| Formula | Symmetry | Case | Functional | Remark | Result | experimental value |
|---|---|---|---|---|---|---|
| NbC | P63/mmc | at 10 GPa | DFT-r2SCAN | - | density of states within about 0.2 eV of the Fermi level 0.432 states/eV per atom | - |
| W3MoSe8 | Pmm2 | +3% biaxial strain in the (010) plane | GFN1-xTB (tight binding) | - | hole mass (harmonic mean over directions) 0.617 m_e; energy relative to the unstrained cell 19.40 meV/atom; mean in-plane stress, positive in tension 5.166 GPa | - |
| Cd$_4$Ca$_4$As$_3$PCl$_4$ | #187 | +1% (0001) biaxial strain, out-of-plane dimension fixed | DFT-PBE | - | mean distance to the nearest neighbour 2.715 Å; shortest distance from P to its first shell of neighbours 2.664 Å; longest distance from P to its first shell of neighbours 2.664 Å | - |
| AuGaSSe | #160 | - | PBE+D3(BJ) | - | density 6.633 g/cm³; mean distance to the nearest neighbour 2.378 Å; lattice constant a 4.113 Å; lattice constant c 19.36 Å | - |
| SiGeN$_2$O | #4 | +2% (100) biaxial strain, out-of-plane dimension fixed | DFT-PBEsol | - | static dielectric constant 6.9 | - |
| stannite-type copper manganese tin sulfide | - | +1.5% (001) biaxial strain | DFT-PBEsol | - | density of states within about 0.2 eV of the Fermi level 0.166 states/eV per atom; spin polarisation near the Fermi level 26.01 %; largest spin moment on one atom 3.793 μB; energy relative to the unstrained cell 2.141 meV/atom; mean in-plane stress, positive in tension 1.163 GPa | Cu2MnSnS4 (I-42m): ordered moment = 4.28 μB (for Mn, at 2 K, by neutron diffraction, on a single crystal) |
| SnMoTe$_4$ | #10 | - | rev-vdW-DF2 | - | formation energy -0.08 eV per atom | - |
| MnNiSe$_2$ | #160 | lattice fixed to that of MnNiTe$_2$ | rev-vdW-DF2 | - | net magnetic moment 0.79 μB per atom | - |
| Te | P3121 | - | DFT-r2SCAN | - | shear modulus (Hill average) 11.36 GPa; Young's modulus (Hill average) 27.69 GPa; elastic constant C11 20.84 GPa; elastic constant C12 5.42 GPa; elastic constant C13 16.84 GPa | shear modulus = 16.67 GPa (A8, approximate), Young's modulus = 41.3 GPa (298 K, crystallographic direction not reported), C11 = 32.57 GPa (single crystal), C12 = 9 GPa (single crystal, 293 K, ultrasonic), C13 = 26 GPa |
| Ge$_2$Si | #119 | +2% (110) biaxial strain, out-of-plane dimension fixed | rev-vdW-DF2 | doubtful: the gap is so narrow that the bands may be inverted | mean electron effective mass 0.02 electron masses | - |
| GeZnSn$_2$O$_6$ | #146 | - | DFT-PBEsol | - | mean electron effective mass 0.46 electron masses | - |
| CuSbF$_4$ | #65 | - | PET-MAD-S 1.6 (machine-learned potential) | - | lowest optical phonon at the zone centre (negative if imaginary) -195.4 cm⁻¹ | - |